Simulation summary

LiTaIrAl (F-43m) / DFT (PBEsol) / V/N 14.2 Å³/atom
F7 Fe1 In2 Ni1 (#44) / r2SCAN meta-GGA / magnetization M 0.27 Bohr magnetons per atom
Ba2 Cu3 Fe1 Ga10 (#8), at 2.5 GPa / HSE06 hybrid DFT / theoretical bandgap 0.00 eV
Ni4 Pd3 Pt1 (#139) / HSE06 hybrid DFT / theoretical bandgap 0.00 eV
Br2 Cl2 Rb1 Y1 (#160) / PET-OMat-S (machine-learned potential) (remark: without LO-TO splitting) / highest phonon wavenumber at q = 0 (without LO–TO splitting) 236 cm^-1
Bi1 Li3 O4 (#217), using the Li₃NbO₄ cell parameters / r2SCAN meta-GGA / ν_VRH 0.299 / polycrystalline longitudinal sound velocity 5.776 km s⁻¹ / transverse sound velocity v_t of the polycrystalline aggregate 3.093 km s⁻¹ / Θ_D (elastic) 489.9 K
Tl1 Zr5 (#65) / r2SCAN meta-GGA / V/N 22.9 Å³/atom
P1 Se1 U1 (#129), +1.6% axial strain in the [001] direction / r2SCAN meta-GGA / density of electronic states g(E) within roughly 0.2 eV on either side of the Fermi level 0.840 states/eV per atom / spin polarization near E_F 84.60 % / max. atomic spin moment m_s 2.426 Bohr magnetons / E_strain 1.195 meV/atom / σ (uniaxial, tension positive) 1.238 GPa; vs lab value: unstrained P1 Se1 U1 (P4/nmm): ordered moment 1.35 μB (for U, 4 K, neutron powder diffraction)
Ag4Au4Al (Cm) / HSE06 hybrid DFT / V/N 17.3 Å³/atom
Co3 Fe1 Zn4 (#123) / DFT (PBEsol) / magnetization M 0.69 Bohr magnetons per atom
Ga1 In1 O6 Sc2 (#146), +0.75% axial strain in the [11-20] direction / DFT (PBEsol) / V/N 11.5 Å³/atom
CrAsS2 (C2/m) / r2SCAN meta-GGA / mean As-site bond distance (CN = 2) 2.521 Å